Simulation summary

tetragonal ClPrTe (P4/nmm) by DFT (r2SCAN) => maximum atom-resolved spin moment 1.920 Bohr magnetons
tetragonal IrNiSi (iridium nickel silicide) (P4/nmm), (001) surface plane, thickness t = 11.9 Å by TM (remark: doubtful: the cell isn't fully relaxed) => work function 5.20 eV
Mg14InGa (P4/mmm), neutral N interstitial, 64-atom cell by hybrid DFT (HSE06) (remark: doubtful) => density of electronic states g(E) within roughly 0.4 eV on either side of the Fermi level 0.322 states/eV per atom
Sc4FeAl3 (P4/mmm) by DFT (LDA) => density of electronic states g(E) within roughly 0.2 eV on either side of the Fermi level 0.383 states/eV per atom
cadmoselite (cadmium selenide), Ti substitutional on Cd, 25% Ti doping by BEEF-vdW => total spin magnetic moment of the cell 1.959 Bohr magnetons, maximum atom-resolved spin moment 1.556 Bohr magnetons
orthorhombic V-Mo compound VMo₁₁ (Immm), (001) surface plane, thickness t = 19.8 Å by HSEsol => work function 4.70 eV
LuCl2Br (C2/m) by r2SCAN+D3(BJ) => formation energy -2.50 eV atom⁻¹
hexagonal Sc-Pd-Ga compound Sc₂PdGa₃ (P6₃/mmc), neutral Sc monovacancy, pure-element reservoirs, 36-atom supercell by r2SCAN+D3(BJ)-ATM (remark: doubtful: it includes the strain energy of another functional's geometry) => energy of formation 1.94 eV
triclinic TiNb₄TaC₆ (titanium niobium tantalum carbide) (P1), neutral C monovacancy (next to 5 Nb and 1 Ta), 36-atom supercell by DFT (r2SCAN) => mean outward relaxation of the nearest neighbours around the defect 0.102 Å, largest displacement of a host atom 0.115 Å
tetragonal BCo₂GeY (I4mm), (100) surface plane, thickness t = 3.7 Å by DFT (r2SCAN) => γ_surf 2.18 J/m2
orthorhombic strontium orthostannate (Cmce), Rb substitutional on Sr, 1 out of 8 by TPSSh (remark: doubtful) => theoretical largest eigenvalue gap in the neighborhood of the Fermi level 2.208 eV [lab value: undoped Sr2SnO4 (Cmce): optical gap = 4.6 eV (roughly, at an unstated temperature, by optical absorption)]
Sr6TiO8 (Fm-3m) by DFT-PBEsol => a-axis length 9.954 Å
Y6GaAs2 (P-62m), (10-10) surface, 20.3 Å film by HISS => theoretical band-gap energy 0.00 eV
orthorhombic Ga₃NP₂ (Imm2), (010) surface plane, thickness t = 10.9 Å by hybrid DFT (HSE06) => E_vac − E_VBM 5.68 eV
W5Ge4Si6 (I4mm) by PET-OMat-S (machine-learned potential) => stiffness matrix element C44 148.3 GPa, Poisson's ratio (Hill) 0.204
SrTe3 (P-421m), (100) surface, 7.8 Å film by PBEsol+D3(BJ) => E_vac − E_VBM 5.33 eV